Formula, Symmetry, Case, Theory, Remark, Result, expt.
intermetallic NbCo2, I41/amd, "Mn_Co center, -1% equibiaxial strain parallel to (001), Mn doping level 6.25%", PBE, -, lattice constant a 4.703 Å; lattice constant c 6.813 Å; mean distance from the doped site to its 6 nearest neighbours 2.356 Å; change in volume per atom 0.368 %, -
Ca4Cl5F3, P-43m, -, r2SCAN, doubtful: it includes the strain energy of another functional's geometry, formation energy -3.1 eV/atom, -
HfSi, P63/mmc, "(10-10) surface, 6.4 Å film", PBEsol, -, theoretical band gap 0.0 eV, -
intermetallic IrAl, -, "(110) slab, approximately 11 Å thick, with Zr on the outermost Al sites", LDA (VWN), -, density of states within about 0.2 eV of the Fermi level 0.484 states/eV per atom, -
β-Ge3N4, P63/m, "S substituting for N (site 1 of 2), 1 in 16", LDA, doubtful, net spin moment of the cell 0.000 μB; largest spin moment on one atom 0.000 μB, -
rutile (TiO2), -, "(101) facet, 12.5 Å thick film", PBEsol, doubtful: it includes the strain energy of another functional's geometry, surface energy 1.2 J/m2, "TiO2 (rutile, P42/mnm): mean surface energy 2.2 J/m² (surface enthalpy)"
HfZrBr8 (hafnium zirconium bromide), P2, -, vdW-DF2, -, theoretical widest gap near the Fermi level 2.649 eV; theoretical gap between filled and empty levels 2.649 eV, -
SrCaSi (strontium calcium silicide), Pnma, "(010) facet, 9.8 Å thick film", PBE+D4, -, electron affinity 2.5 eV, -
hexagonal close-packed Ti, -, "Mg_Ti center, 2.78% Mg-doped", PBE, -, density of states within about 0.4 eV of the Fermi level 1.254 states/eV per atom, -
InLiO (indium lithium oxide), P4/mmm, "Cd_In center, at a (001) biaxial strain of -1.5% (ordered structure's axes), site fraction 1/8", rev-vdW-DF2, -, density of states within about 0.4 eV of the Fermi level 0.202 states/eV per atom, -
intermetallic IrCu, P4/mmm, "(110) facet, 15.0 Å thick film", PBEsol, -, surface energy 2.5 J/m2, -
InAl5Te3Se3, -, 2D form, r2SCAN, -, mean distance to the nearest neighbour 2.536 Å; height between the outermost atoms 5.233 Å; lattice constant a 3.973 Å; lattice constant b 20.61 Å; mean distance from In to its 4 nearest neighbours 2.666 Å; mean distance from Al to its 4 nearest neighbours 2.588 Å, -
HfSn2GeN4, Cm, "In_Ge center, 1 out of 4", PBE, -, lattice constant a 9.617 Å; lattice constant b 5.929 Å; lattice constant c 5.402 Å; mean distance from the doped site to its 4 nearest neighbours 2.152 Å; change in volume per atom 2.117 %, -
Ge2MoCrTe6, R3, "2D form, 2 layers thick", PBE+D3(BJ), -, mean distance to the nearest neighbour 2.601 Å; height between the outermost atoms 9.973 Å; mean spacing of the layers 6.513 Å, -
CaCd2Sb2, P-3m1, "(10-11) surface, 10.6 Å film", PBEsol, -, surface energy 0.6 J/m2, -
rocksalt PbSe, Fm-3m, "(110) facet, 10.8 Å thick film", r2SCAN, doubtful: it includes the strain energy of another functional's geometry, surface energy 0.5 J/m2, -
TiSnS4 (titanium tin sulfide), P3m1, "In_Sn center, 1 out of 4", LDA, "doubtful: the moment doesn't fit the electron count, so bands are partly filled on this k-mesh", net spin moment of the cell 0.746 μB; largest spin moment on one atom 0.051 μB, -
WS2 (tungsten sulfide), -, "neutral S_W center in a sheet, 36 atoms per supercell", LDA, -, electron affinity 5.0 eV, -
CsOs2O6, I41/amd, "neutral Os interstitial, 36-atom cell", r2SCAN, -, largest shift of a host atom 0.755 Å, -
diamond cubic Si, Fd-3m, "neutral Si vacancy, 32-atom cell, from the pure elements", r2SCAN, doubtful: it includes the strain energy of another functional's geometry, formation energy 4.1 eV, "Si (Fd-3m): vacancy formation energy 4 eV (high-purity bulk, sealed in hydrogen atmosphere)"
MnCoP (manganese cobalt phosphide), Pnma, "(010) facet, 3.4 Å thick film", PBE, -, net magnetic moment 1.1 μB/atom, -
LiMnAs (lithium manganese arsenide), P4/nmm, -, PBE, -, density of states within about 0.4 eV of the Fermi level 0.135 states/eV per atom; largest spin moment on one atom 3.733 μB, "ordered moment 3.72 μB (for Mn, at 1.6 K, by neutron diffraction, on a powder)"
Si3As3N, P63/m, "(0001) facet, 3.8 Å thick film", HSE06@PBE, -, theoretical band gap 2.9 eV, -
VMn2SbTe5, P3m1, -, PBE+D3(BJ), -, formation energy -0.1 eV/atom, -
GaP (gallium phosphide), -, "Zn_Ga center, 1 out of 16", PET-OMat-S (machine-learned potential), -, substitution energy 0.6 eV, -
Na4K4SiGe3As8, C2, -, PBE, -, mean distance from Ge to its 4 nearest neighbours 2.487 Å; mean distance from Si to its 4 nearest neighbours 2.406 Å, -
HfO2 (hafnium oxide), Pbca, "(001) facet, 15.2 Å thick film", PBEsol, -, ionization energy 7.3 eV, -
Co, -, "(001) slab, approximately 14 Å thick, with Fe on the outermost Co sites", PBE, -, work function 4.7 eV, -
fluorite-type CoSi2, Fm-3m, "As substituting for Si, 1 in 16", PBEsol, -, substitution energy 0.8 eV, -
KInS2 (potassium indium sulfide), R-3m, -, LDA, -, theoretical smallest direct gap 1.846 eV, -
MoWS3Se, Pm, "2D form, 1-layer slab", PBE+D3(BJ), -, mean distance to the nearest neighbour 2.423 Å; height between the outermost atoms 3.300 Å; lattice constant a 3.190 Å; lattice constant b 5.516 Å, -
PtPdSi2, P4mm, "Al substituting for Si (next to 4 Pd and 2 Pt), 1 in 16", PBE, -, substitution energy -1.1 eV, -